With rVV10, we obtain for VTe2 (vanadium ditelluride) (No. 186) a density of states within about 0.2 eV of the Fermi level of 0.916 states/eV per atom, a spin polarisation near the Fermi level of 70.11 % and a largest spin moment on one atom of 1.329 μB.
Calculations on TaW4Ti (No. 35) with GGA-PBEsol yield a bulk modulus of 252 GPa.
Calculations on ordered Mg0.25Cd0.25Zn0.5Se (No. 121) with r²SCAN yield an electron effective mass of 0.15 m_e.
Calculations on BaWF6 (Fm-3m) (+1% uniaxial strain along [001]) with optB88-vdW (remark: doubtful: the average over energy may be far from the value at the Fermi level itself, and can even change the other way) yield a density of states within about 0.2 eV of the Fermi level of 1.947 states/eV per atom.
With GGA-PBEsol, we obtain for InGa2N2As (No. 156) (P = 5 GPa) a lowest optical phonon at the zone centre (negative if imaginary) of 52.17 cm⁻¹.
With WC, we obtain for FeNiCu2 (No. 119) a magnetic moment of 0.86 μB/atom.
Calculations on Sr2TeBr2 (No. 164) with HSE06+D3(BJ) yield a computed band gap of 3.72 eV.
Calculations on Ta2Nb5 (No. 166) with GGA-PBEsol yield an elastic constant C33 of 237.0 GPa, an elastic constant C44 of 53.89 GPa, a Poisson's ratio (Hill average) of 0.394, a longitudinal speed of sound in a polycrystal of 4.697 km/s, a transverse speed of sound in a polycrystal of 1.966 km/s and an elastic Debye temperature of 254.7 K.
With PET-OMat-S (machine-learned potential), we obtain for Ti2AgNiAl2 (No. 187) a volume of 15.3 Å³/atom.
With r2SCAN+D3(BJ), we obtain for ordered TaMoS3.5Se0.5 (No. 156) a volume of 19.0 Å³/atom.
With GGA-PBEsol, we obtain for Cd2Mg5S7 (No. 160) a density of 2.922 g/cm³, a mean distance to the nearest neighbour of 2.456 Å, a lattice constant a of 4.035 Å, a lattice constant c of 69.00 Å and a mean distance from the S site to its 4 nearest neighbours of 2.469 Å.
Calculations on Ca4Rh2NiPdZn2 (Cm) with SevenNet-0 (machine-learned potential) yield a transverse speed of sound in a polycrystal of 1.955 km/s and an elastic Debye temperature of 238.7 K.
With rVV10, we obtain for Hf2PtSe4Te2 (No. 156) a density of states within about 0.2 eV of the Fermi level of 0.178 states/eV per atom, a shear modulus (Hill average) of 20.96 GPa, a Young's modulus (Hill average) of 52.42 GPa, an elastic constant C11 of 102.0 GPa, an elastic constant C12 of 26.29 GPa and an elastic constant C13 of 16.22 GPa.
With PET-OMat-S (machine-learned potential), we obtain for Hf2TiAl (No. 225) a volume of 19.3 Å³/atom.
With GGA-PBEsol, we obtain for KY2NbO6 (No. 12) (remark: doubtful) a hole mass (harmonic mean over directions) of 1.790 m_e.
With r²SCAN, we obtain for PbS (lead(II) sulfide) (No. 11) a volume of 30.3 Å³/atom. As measured, PbS (Fm-3m) has a volume of 26.15 Å³/atom (diffraction).
Calculations on CSi3 (P-6m2) with GGA-PBEsol yield a density of states within about 0.2 eV of the Fermi level of 0.252 states/eV per atom.
With GGA-PBEsol, we obtain for Ni2AuSn (No. 139) an elastic constant C33 of 203.6 GPa, an elastic constant C44 of 79.29 GPa and a Poisson's ratio (Hill average) of 0.384.
With BLYP, we obtain for LaPbSbO6 (No. 149) (P = 5 GPa) a static dielectric constant of 15.5.
Calculations on Y6C3Se2S (No. 12) (P = 3 GPa) with r2SCAN+SOC yield a volume of 19.3 Å³/atom.
With HSE12s, we obtain for Fe2Ni2Ga (No. 166) (lattice parameters set to Fe2Ni2Al values) a density of states within about 0.2 eV of the Fermi level of 0.376 states/eV per atom, a spin polarisation near the Fermi level of -49.50 % and a largest spin moment on one atom of 3.392 μB.
Calculations on BaSrBi2O2Se3 (No. 8) with r²SCAN (remark: without LO-TO splitting) yield a highest zone-center phonon of 549 cm-1.
Calculations on BaLaCu2Bi2 (No. 164) with HSE yield a bulk modulus of 51 GPa.
Calculations on AuSn (No. 139) with SG4 yield a density of states within about 0.4 eV of the Fermi level of 0.450 states/eV per atom.